We ran SevenNet-0 (machine-learned potential) on AlC2GaHf4 (#187) (remark: without LO-TO splitting) and found that its highest phonon wavenumber at q = 0 (without LO–TO splitting) is 533 cm^-1.

We ran PET-OMAD-S+D3(BJ) (machine-learned potential) on As3GaIn2 (#44) (lattice fixed to that of In2GaP3) (remark: without LO-TO splitting) and found that its highest phonon wavenumber at q = 0 (without LO–TO splitting) is 307 cm^-1.

We ran MACE-MPA-0 (machine-learned potential) on Pd5SeZn (#123) (remark: without LO-TO splitting) and found that its highest phonon wavenumber at q = 0 (without LO–TO splitting) is 182 cm^-1.

We ran GFN1-xTB (tight binding) on AsGa2P (#156) (remark: without LO-TO splitting) and found that its highest phonon wavenumber at q = 0 (without LO–TO splitting) is 327 cm^-1.

When Al3Ga2P4As (R3m) is calculated with PET-MAD-S 1.6 (machine-learned potential) (remark: without LO-TO splitting), the highest phonon wavenumber at q = 0 (without LO–TO splitting) is 465 cm^-1.

We ran DFT (r2SCAN) on cubic perovskite O3SrTi (at a pressure of 8 GPa) (remark: without LO-TO splitting) and found that its highest phonon wavenumber at q = 0 (without LO–TO splitting) is 592 cm^-1. As measured, O3SrTi (cubic perovskite, Pm-3m) at ambient pressure has a highest zone-centre phonon of 544 cm⁻¹ (single crystal, 300 K, infrared ellipsometry).

We ran PET-MAD-S 1.6 (machine-learned potential) on MgO (P42/mnm) (remark: without LO-TO splitting) and found that its highest phonon wavenumber at q = 0 (without LO–TO splitting) is 616 cm^-1. Experiment gives MgO (rocksalt, Fm-3m) a highest zone-centre phonon of 396 cm⁻¹ (single crystal, 300 K, infrared spectroscopic ellipsometry).

We ran PET-OMat-S (machine-learned potential) on SnP3 (R-3m) (+4.5% uniaxial strain along [0001], other dimensions held) (remark: without LO-TO splitting) and found that its highest phonon wavenumber at q = 0 (without LO–TO splitting) is 398 cm^-1.